Simulation summary

| Compound | Space group | Case | Functional | Remark | Result | experimental value |
|---|---|---|---|---|---|---|
| Ru2AlP | Cmcm | (100) surface, 7.7 Å film | HSE06 | doubtful: it includes the strain energy of another functional's geometry | surface energy 2.22 J/m2 | - |
| Lu2SiO5 | P21/c | S substituting for O (site 2 of 5), 1 in 20 | HSE06 | - | computed widest gap near the Fermi level 5.726 eV; computed gap between filled and empty levels 5.726 eV | undoped Lu2SiO5 (C2/c): optical gap = 6.6 eV (8 K) |
| MgNbZn2(1 1 0) surface | P4/mmm | 4.1-Å-thick slab | r²SCAN | - | surface energy 1.34 J/m2 | - |
| W2Fe3P | P63/mmc | neutral Fe-on-P antisite, 36-atom cell | optPBE-vdW | - | density of states within about 0.4 eV of the Fermi level 1.168 states/eV per atom; spin polarisation near the Fermi level -25.74 %; net spin moment of the cell 25.17 μB; largest spin moment on one atom 1.402 μB | - |
| Sr2Ni3(1 0 0) surface | Immm | 4.2-Å-thick slab | PBEsol | - | surface energy 0.97 J/m2 | - |
| BaIrSnGe | P4/nmm | - | r²SCAN | - | formation energy -0.60 eV/atom | - |
| CsCdZn3As3 | Pmm2 | neutral native zinc interstitial, relative to the pure elements, supercell of 32 atoms | HSE06 | - | formation energy 2.13 eV | - |
| CrMoF6 | R-3 | - | r2SCAN+rVV10 | - | largest spin moment on one atom 2.626 μB | - |
| VIr2Al8 | Immm | germanium substitutional on aluminum (next to 7 Al, 3 Ir and 1 V), sublattice concentration 1/32 | HSE06 | - | substitution energy 0.77 eV | - |
| InGa2P3(1 0 0) surface | C2/m | 6.0-Å-thick slab | r²SCAN | - | electron affinity 3.98 eV | - |
| ZnTe (zinc telluride) | F-43m | phosphorus substitutional on zinc, sublattice concentration 1/16 | OFR2 | - | net spin moment of the cell 1 μB; largest spin moment on one atom 0.244 μB | - |
| Cr2InCl6 | P-31m | - | PBEsol | - | bulk modulus 23 GPa | - |
| IrGe(1 1 0) surface | Pnma | 7.5-Å-thick slab | HSE06 | - | work function 4.79 eV | - |
| IrRh5Pt2Al8 | Fmmm | - | LDA | doubtful: it includes the strain energy of another functional's geometry | energy of mixing from Rh3PtAl4 and Ir3PtAl4 in the Pmmm structure -2.318 meV/atom | - |
| Ni2AuIn | P4/mmm | silver substitutional on gold, sublattice concentration 1/8 | SevenNet-0 (machine-learned potential) | doubtful: it relaxed to a cell whose proportions differ from the given one's by over 8% | substitution energy 0.35 eV | - |
| RuRhTe4(0 1 0) surface | P2_1/c | 12.8-Å-thick slab | vdW-DF3-opt1 | - | density of states within about 0.2 eV of the Fermi level 0.481 states/eV per atom | - |
| Pb2FeTaO6 | Amm2 | neutral O vacancy (next to 2 Ta), 30-atom cell | PBEsol | not the ground state | density of states within about 0.4 eV of the Fermi level 0.279 states/eV per atom; spin polarisation near the Fermi level -72.03 %; net spin moment of the cell 10.95 μB; largest spin moment on one atom 3.395 μB | - |
| Rb2AgAsS4 | P-1 | Cl substituting for S (site 3 of 4), 1 in 16 | HSE06 | - | lattice constant a 6.863 Å; lattice constant b 7.205 Å; lattice constant c 11.29 Å; mean distance from the doped site to its 2 nearest neighbours 2.854 Å; change in volume per atom 1.205 % | - |
| V2Pd3(1 1 0) surface | Cmcm | 8.9-Å-thick slab | PBEsol | - | work function 4.06 eV | - |
| LaAg8Zn4 | I4/mmm | - | r2SCAN+rVV10+SOC | - | density of states within about 0.4 eV of the Fermi level 0.388 states/eV per atom | - |
| LuWO4(0 1 0) surface | P2/c | 11.0-Å-thick slab | r²SCAN | - | mean distance to the nearest neighbour 1.934 Å; distance between the film's outermost nuclei 10.04 Å; shortest distance between two atoms 1.808 Å | - |
| HNiOCl(11-20) surface | P6_3mc | 8.3-Å-thick slab | HISS | - | computed band gap 5.14 eV | - |
| LaPdGa2Si(1 0 0) surface | Imm2 | 12.5-Å-thick slab | r²SCAN | - | work function 3.94 eV | - |
| B2 VRu | - | - | r²SCAN | doubtful: a missing or small moment may come from starting with too little spin, or none | density of states within about 0.4 eV of the Fermi level 1.552 states/eV per atom | - |